Crystal, Symmetry, System, observed, Theory, Remark, Result
TaCdI4, "C2/m, No. 12", -, -, r2SCAN+D3(BJ), -, a-axis length 14.85 Å; b lattice parameter 3.855 Å; lattice parameter c 7.936 Å; cell angle beta (conventional cell) 116.4 deg
NbVSe5, C2, -, -, r²SCAN, doubtful: the cell and its end members may not have kept one structure, Nb2Se5–V2Se5 mixing energy (C2/c endmembers as reference) 95.33 meV/atom
YAlCO, "P63mc, No. 186", -, -, MACE-MPA-0+D3(BJ) (machine-learned potential), -, bulk modulus B 156 GPa
MgZrPdAg, F-43m, -, -, EAM (force field), -, wavenumber of the lowest-lying optical phonon at the Brillouin zone centre (negative if imaginary) 125.9 cm⁻¹
SrRuTeO6, P312, -1.6% uniaxial strain along [0001], -, PBEsol, -, wavenumber of the lowest-lying optical phonon at the Brillouin zone centre (negative if imaginary) 130.6 cm⁻¹
In3PAsSb, "Imm2, No. 44", -, -, PBEsol, -, "wavenumber of the lowest-lying optical phonon at the Brillouin zone centre (negative if imaginary) 40.02 cm⁻¹; lattice thermal conductivity at 300 K, averaged over x, y and z 10.11 W/mK; mean κ_lat of the monoisotopic crystal at T = 300 K 10.14 W/mK"
In4AlP5, "R3m, No. 160", -, "Al0.2In0.8P (P63mc): band gap 1.8 eV (nanostructure, 300 K, broad cathodoluminescence peak assigned to the shell)", HISS, -, calculated smallest direct gap 2.260 eV; hole effective mass (harmonic mean over directions) 0.252 m0
MgZr3N, "Pmmm, No. 47", -, -, LDA, -, E_form -0.98 eV atom⁻¹
WMoS3Se, P3m1, +3.6% uniaxial strain along [0001], -, HSE06+D3(BJ), -, calculated band-gap energy 1.25 eV
B7NP6, I-4m2, -, -, HSE06, -, E_form -0.38 eV atom⁻¹
AgCuTl2S4, "I-42m, No. 121", +2.4% biaxial strain parallel to (001), -, r²SCAN, -, a-axis length 5.962 Å; lattice parameter c 10.87 Å; calculated density 6.089 g cm⁻³; avg. NN distance r_NN 2.402 Å; d_min(Tl–first shell) 2.602 Å; longest Tl–X distance (X = first-shell neighbor) 2.602 Å
CaSb2S3O, "Cm, No. 8", -, -, DD-RSH-CAM, -, calculated smallest direct gap 2.492 eV
Li2CdSiS2Te2, "Fmm2, No. 42", -, -, LDA, doubtful, electron effective mass 0.21 m0
Mn6N, "P-31m, No. 162", -, -, r2SCAN-L, -, E_form -0.02 eV atom⁻¹
CsAcF4, "P4/mmm, No. 123", under uniaxial strain of +2% in the [001] direction, -, PBEsol, -, average volume per atom 20.7 A^3/atom
2H-PbI2, P-3m1, -, "band gap 2.55 eV (2H, series limit of Wannier exciton lines, optical absorption)", HSE06, -, calculated smallest direct gap 2.948 eV